1. Ti4RhCo3 (P4/mmm), on the lattice of Sc4RhCo3: WC calculated E_gap 0.00 eV
2. Ti6Zn2C (Fm-3m): r²SCAN calculated E_gap 0.00 eV
3. 4H-gallium(II) selenide, +2.4% strain along [11̄00], no Poisson relaxation: rev-vdW-DF2 calculated E_gap 0.46 eV; vs experiment: GaSe (P63mc): band gap = 3.5 eV (film, 1 layer, 77 K, scanning tunnelling spectroscopy)
4. AlAu₃O₆ (#2): mBJ calculated E_gap 1.76 eV
5. MgLa₃Ru (#221): PBEsol+DMFT calculated E_gap 0.00 eV
6. ordered CaBiO₂I₀.₂₅Br₀.₇₅ (#8), ε_biax = -1.5% in the (010) plane: SCAN0 calculated E_gap 5.00 eV
7. C₁₂H₁₄N₄O₆Zn (#2), pressure: 2 GPa: HSE06+D3(BJ) calculated E_gap 3.93 eV
8. FeGe₂F₆ (#2), ε_biax = -3% in the (001) plane: vdW-DF-C09 (remark: doubtful: the gap is so narrow that the bands may be crossed or inverted) calculated E_gap 0.07 eV
9. TiCo (Pm-3m), +1% biaxial strain in the (110) plane: LDA (VWN) calculated E_gap 0.00 eV; vs experiment: unstrained TiCo (Pm-3m): band gap = 0 eV (a metal, no gap)
10. CsBH2F2 (P1): LDA calculated E_gap 5.23 eV
11. CuRh₅Al₉ (#146): HSE calculated E_gap 0.00 eV
12. Pt₂Al₃ (#164), +2.4% strain along [0001], no Poisson relaxation: LDA calculated E_gap 0.00 eV
13. MnFePtNi₅ (#38), in the unit cell of MnFeCoNi₅: GGA-PBEsol calculated E_gap 0.00 eV
14. Sc₅Co₄Pd (#123), ε_biax = -3% in the (001) plane: HSE calculated E_gap 0.00 eV
15. Sr2GeO4 (I4/mmm): WC calculated E_gap 2.77 eV
16. Be2Mg3Se2Te3 (R3m), +2% biaxial strain in the (0001) plane: B3LYP calculated E_gap 2.82 eV
17. hexagonal gadolinium(III) oxide (#164): HSE (remark: doubtful: the k-points may have missed a band edge, or a crossing of bands) calculated E_gap 5.53 eV; vs experiment: Gd2O3 (Ia-3): band gap = 5.6 eV
18. Sb2Sc2Se3Te3 (R3m): HSE06+D3 calculated E_gap 0.88 eV
19. Na₂PtC₆N₆ (#162), +1.5% biaxial strain in (0001), no Poisson relaxation: r2SCANh calculated E_gap 6.86 eV
20. aluminium tetraoxycarbide (#36): HSE06@PBE calculated E_gap 5.14 eV
21. YInOSe2 (P4/nmm): TM calculated E_gap 1.03 eV
22. InScAl2N4 (P3m1), on the lattice of InGaAl2N4: GW (G0W0@HSE06) calculated E_gap 3.22 eV
23. Sr₂Cu₂O₅ (#55), -3% strain along [001], no Poisson relaxation: mBEEF calculated E_gap 0.00 eV
24. CaAgO₂ (#123): TPSS calculated E_gap 0.00 eV
25. C₁₅H₂₆O₃S (#1), pressure: 0.5 GPa: evGW0@r2SCAN calculated E_gap 7.33 eV
26. YBiCu₂Te₄ (#10): GW (G0W0@HSE06) calculated E_gap 1.82 eV
27. NbSe2 (I41/a): vdW-DF3-opt2 calculated E_gap 0.00 eV; vs experiment: NbSe2 (trigonal prismatic polymorph): band gap = 0 eV (a metal, no gap)
28. Al4Si2SeS (I-42m): HSE calculated E_gap 1.15 eV
29. In₅GaN₃Sb₃ (#156): HSE calculated E_gap 0.00 eV
30. Na₅HF₄ (#12): rMS-RPBEl calculated E_gap 5.18 eV
31. γ-Cu₃Sn: PBEsol+D3(BJ) calculated E_gap 0.00 eV; vs experiment: Cu3Sn (Cmcm): band gap = 0 eV (metallic, no gap)
32. Ti2NbCu12 (I4/m), at 15 GPa: HSE calculated E_gap 0.00 eV